MACE-MPA-0 (machine-learned potential) gives lutetium oxyfluoride (LuOF) in R-3m a single-crystal elastic constant C44 of 94.92 GPa, a polycrystalline Poisson's ratio ν (Hill average) of 0.287, an aggregate compressional wave velocity V$_{P}$ of 5.142 km s⁻¹, a shear sound speed (polycrystalline) of 2.812 km s⁻¹ and a Debye temperature from elastic constants of 403.3 K.
LDA predicts that GeTi$_{2}$C$_{2}$Sn in I-4m2 (in the GeSi$_{2}$C$_{2}$Sn lattice) has a calculated E$_{gap}$ of 0.00 eV.
vdW-DF-cx predicts that Pb$_{4}$Zn$_{2}$S$_{3}$Se$_{3}$ in C2/m (remark: doubtful: it includes the strain energy of another functional's geometry) has an enthalpy of formation of -0.59 eV/atom.
BEEF-vdW predicts that Li$_{4}$Nb$_{4}$SO$_{7}$ in Cm (+2.25% isotropic strain within the (001) plane) has a harmonic average of the effective mass of holes over crystal directions of 0.761 m0.
HSE06 gives Al$_{5}$N$_{3}$PBi in R3m a calculated E$_{gap}$ of 0.00 eV.
PBEsol predicts that tetragonal calcium titanium oxide in I4/mcm (+0.75% [110] uniaxial strain) has a V/N of 11.1 Å3/atom. In experiments on unstrained CaTiO3 (I4/mcm), the volume is 11.76 Å³/atom (298 K, diffraction).
AM05 predicts that Na$_{2}$Pt$_{3}$O$_{4}$ in Immm (remark: doubtful) has an electron effective mass of 1.58 m0.
PET-OMAD-S+D3(BJ) (machine-learned potential) gives BiSF in P4/nmm a single-crystal elastic constant C44 of 26.44 GPa and a polycrystalline Poisson's ratio ν (Hill average) of 0.333.
rev-vdW-DF2 gives HfZr$_{2}$PtSe$_{8}$ in P2/m an enthalpy of formation of -1.08 eV/atom.
PBEsol predicts that MgV$_{2}$TaO$_{6}$ in R3 has a net magnetization of 0.50 μB per atom.
optB88-vdW predicts that Bi$_{2}$CF$_{2}$ in P-3m1 has a V/N of 17.6 Å3/atom.
PBEsol predicts that Eu3SnZnTe5 in R3m (+1.5% biaxial strain in the (0001) plane) has a calculated E$_{gap}$ of 0.00 eV.
rev-vdW-DF2 gives selenium (Se) in C222$_{1}$ a largest Se–ligand distance in the first coordination shell of 2.517 angstrom.
MS-PBEl predicts that BaCuTeO$_{6}$ in P312 has a D(E) averaged from about 0.4 eV below to about 0.4 eV above E$_{F}$ of 0.447 states/eV per atom.
PET-MAD-S 1.6 (machine-learned potential) gives Zr$_{4}$MoGe$_{3}$ in I4/mcm a V/N of 18.5 Å3/atom.
PBEsol gives BaIn in Cmcm a V/N of 37.8 Å3/atom.
PBEsol gives LiMgLa$_{2}$Ru$_{2}$Si$_{4}$ in C222 (+3% isotropic strain within the (001) plane) a calculated E$_{gap}$ of 0.00 eV.
PBEsol gives FeCuAs2O6 in R3 a largest local spin magnetic moment μ$_{spin}$ of 2.163 μB.
HSE06 gives TiNi$_{2}$Al$_{5}$ in I4/mmm a V/N of 13.6 Å3/atom.
PBE0 predicts that BaSr$_{2}$CaS$_{4}$ in Cmmm (-3% biaxial strain in (001), no Poisson relaxation) has a calculated E$_{gap}$ of 3.79 eV.
r2SCAN gives Ta$_{5}$V$_{2}$ in R-3m a D$_{calc}$ of 14.23 g/cm^3, a mean nearest-neighbour (NN) spacing of 2.721 angstrom, a lattice parameter a of 4.564 angstrom, a c-axis length of 19.53 angstrom and a mean first-shell distance ⟨R⟩ for the Ta site of 2.901 angstrom.
N12 gives neptunium disilicide (NpSi$_{2}$) in C2/c (+3% biaxial strain in (010), no Poisson relaxation) a net magnetization of 0.00 μB per atom.
PBEsol gives zeta-FeZn$_{13}$ (-1.2% isotropic strain within the (001) plane) a V/N of 13.5 Å3/atom. Experimentally, unstrained FeZn13 (C2/m) has a volume of 14.66 Å³/atom (293 K, diffraction).
r2SCAN+D3(BJ) predicts that C$_{2}$N$_{4}$O$_{4}$Te$_{3}$ in C2/c (at 1.5 GPa) has a V/N of 16.0 Å3/atom.